Simulation summary

TASK gives hexagonal ordered Mg<sub>0.5</sub>Zn<sub>0.5</sub>O (P-6m2) a calculated minimum direct band gap of 3.574 eV. In experiments on Mg0.5Zn0.5O (alloy, P63mc), the band gap is 4.5 eV (film).
LDA+U predicts that NaBZrO4 (I-4) has a calculated minimum direct band gap of 4.214 eV.
DFT-HSE06 predicts that AgLiMgO2 (C2/m) has a calculated minimum direct band gap of 2.411 eV.
DFT-HSE06 predicts that BeCdO2 (I-42d) (at 1.5 GPa) has a calculated minimum direct band gap of 3.023 eV.
DFT-HSE06 predicts that ZrHf2SSe5 (P3m1) (at 0.5 GPa) has a calculated minimum direct band gap of 1.730 eV.
GW (G₀W₀@r2SCAN) predicts that rhombohedral AlIn<sub>2</sub>Y<sub>2</sub>N<sub>5</sub> (R-3m) has a calculated minimum direct band gap of 2.481 eV.
DFT-PBEsol predicts that B3PSb2 (P3m1) has a calculated minimum direct band gap of 0.994 eV.
M06-2X gives wurtzite InSb ([1-100]–[0001] shear strain: +3.6%) a calculated minimum direct band gap of 2.736 eV. Experimentally, unstrained InSb (sphalerite, F-43m) has a band gap of 0.18 eV (at Γ).
WC gives rhombohedral RhAcH<sub>6</sub> (R-3m) (biaxially strained by -1% in the (0001) plane) a calculated minimum direct band gap of 2.306 eV.
DFT-r2SCAN predicts that cubic OsTaLiGe (F-43m) (in the unit cell of LiTaOsSi) has a calculated minimum direct band gap of 1.978 eV.
M06-SX predicts that trigonal ordered Hg<sub>0.25</sub>Cd<sub>0.75</sub>Se<sub>0.75</sub>Te<sub>0.25</sub> (P3m1) (in the unit cell of HgZn<sub>3</sub>Se<sub>3</sub>Te) has a calculated minimum direct band gap of 0.774 eV.
MN15-L gives rhombohedral In<sub>4</sub>CdP<sub>4</sub>Se (R3m) a calculated minimum direct band gap of 1.078 eV.
evGW@r2SCAN predicts that rock-salt LaN (Fm-3m) has a calculated minimum direct band gap of 0.272 eV.
DD-RSH-CAM predicts that monoclinic InAuCs<sub>2</sub>H<sub>6</sub> (Cm) has a calculated minimum direct band gap of 5.836 eV.
PBE0 gives cubic AlN (F-43m) a calculated minimum direct band gap of 6.524 eV. Measurements on AlN (F-43m) find a smallest direct gap of 5.93 eV (film, spectroscopic ellipsometry).
r2SCAN+rVV10 gives monoclinic BiCdMgK<sub>3</sub>O<sub>6</sub> (C2) a calculated minimum direct band gap of 2.067 eV.